First-principles data

| Crystal | Space group | Case | experiment | Method | Result |
|---|---|---|---|---|---|
| monoclinic HgSO₄ | C2/c | - | HgSO4 (Pmn21): band gap 4.13 eV (298 K, UV-Vis-NIR transmittance) | r²SCANh | calculated bandgap energy 3.50 eV |
| rhombohedral Na₂InSbS₄ | R3̄m | - | - | r²SCAN | net spin moment 0.00 Bohr magnetons per atom |
| monoclinic NbOCl₂ | C2 | - | - | HSE | calculated bandgap energy 1.90 eV |
| BaYAgTe3 | Cmcm | - | - | HSE | calculated direct band gap 1.70 eV |
| trigonal TlBa₂SbO₆ | P3̄m1 | - | - | HSE | calculated direct band gap 2.19 eV |
| tetragonal Th₂NiC₂ | I4/mmm | - | - | r²SCAN | ΔH_f -0.46 eV atom⁻¹ |
| monoclinic TlReOCl₅ | C2 | - | - | r²SCAN+rVV10 | net spin moment 0.00 Bohr magnetons per atom |
| trigonal Rb₂K₂Nb₄V₂O₁₇ | P3̄m1 | - | - | r²SCAN+rVV10 | volume 14.5 A^3/atom |
| orthorhombic Gd₃CuSi₃ | Imm2 | - | - | r²SCAN | ΔH_f -0.77 eV atom⁻¹ |
| hexagonal BaBeSi | P6₃/mmc | - | - | r²SCAN | net spin moment 0.00 Bohr magnetons per atom |
| monoclinic Na₂Ti₅O₈N₂ | Cm | - | - | HSE | calculated direct band gap 3.55 eV |
| monoclinic RbAlMoI₇ | P2₁ | - | - | r²SCAN+rVV10 | mass density 4.49 g/cm^3; energy relative to competing phases 31 meV per atom; atomization energy per atom 2.87 eV atom⁻¹ |
| orthorhombic LiCaF₃ | Pnma | - | - | r²SCAN+rVV10 | net spin moment 0.00 Bohr magnetons per atom |
| K4TeI2 | P4122 | - | - | r²SCAN+rVV10 | calculated bandgap energy 2.07 eV |
| monoclinic AgBiSe₂ | P2₁/m | - | - | r²SCAN+rVV10 | net spin moment 0.00 Bohr magnetons per atom |
| orthorhombic NaV₂O₄ | Ama2 | - | NaV2O4 (C2/c): volume 11.58 Å³/atom (293 K, diffraction) | r²SCAN+U | volume 10.0 A^3/atom |
| CrOsO4 | P-421m | - | - | r²SCAN+U | volume 10.4 A^3/atom |
| rhombohedral RbLuO₂ | R3̄m | - | density 7.6 g/cm³ | GGA-PBE | mass density 7.26 g/cm^3; energy relative to competing phases -62 meV per atom; atomization energy per atom 5.45 eV atom⁻¹ |
| tetragonal LaRuAuP₂ | P4/nmm | - | - | r²SCAN | volume 18.8 A^3/atom |
| tetragonal AgUF₆ | P4₂/mcm | - | - | HSE | calculated direct band gap 3.64 eV; mass density 6.06 g/cm^3 |
| hexagonal Tl₂ThF₆ | P6̄2m | - | - | PBEsol, harmonic | minimum PBEsol ω_opt at Γ (< 0 if imaginary) 18 1/cm; PBEsol wavenumber of the highest mode at q = 0 with no LO-TO correction 438 1/cm; PBEsol frequency of the softest cell-doubling mode (negative values denote imaginary modes) 19 1/cm; largest imaginary phonon frequency from PBEsol (shown as negative, 0 if none) 0 1/cm; PBEsol highest phonon frequency ω_max 448 1/cm; ⟨ω_ph⟩ from PBEsol 179 1/cm |
| orthorhombic YOsGa | Pnma | - | - | r²SCAN | B_0 130 GPa |
| hexagonal LiSr₃Rh | P6₃/mmc | - | - | r²SCAN+rVV10 | ΔH_f -0.09 eV atom⁻¹ |
| KFeTe2 | C2/m | - | - | r²SCAN | energy relative to competing phases 11 meV per atom |
| Li4RhAlGe2 | P-4m2 | - | - | r²SCAN | net spin moment 0.00 Bohr magnetons per atom |
| Mn2NbSn | Fm-3m | double counting: fixed, kelvin: 600 | - | PBEsol+DMFT at 600 K with a fixed double counting, paramagnetic | DMFT spectral gap in the paramagnetic state 0.0 eV; DMFT mass renormalization 4.4; DMFT Sommerfeld coefficient C_el/T per formula unit 70.5 mJ/(mol K²); largest screened local moment along one axis from paramagnetic DMFT 2.2 μ_B; maximum DMFT instantaneous local moment √⟨m_z²⟩ 2.82 μ_B |
| orthorhombic K₃WOHS₄ | Pmn2₁ | - | - | HSE | calculated direct band gap 3.27 eV |
| triclinic ZnBeGa₂Te₅ | P1 | non-spin-polarized | - | r²SCAN | mass density 5.42 g/cm^3; atomization energy per atom 2.93 eV atom⁻¹ |
| In4SnS8 | R3m | - | - | HSE | net spin moment 0.00 Bohr magnetons per atom |
| triclinic As₃S₆Br | P1 | - | - | r²SCAN+D4 | volume 28.2 A^3/atom |
| cubic double perovskite Sr₂MnTeO₆ | - | - | - | HSE | net spin moment 0.00 Bohr magnetons per atom |
| Sr2InTaO6 | C2 | - | - | r²SCAN | modulus of rigidity 66 GPa; elastic modulus 173 GPa |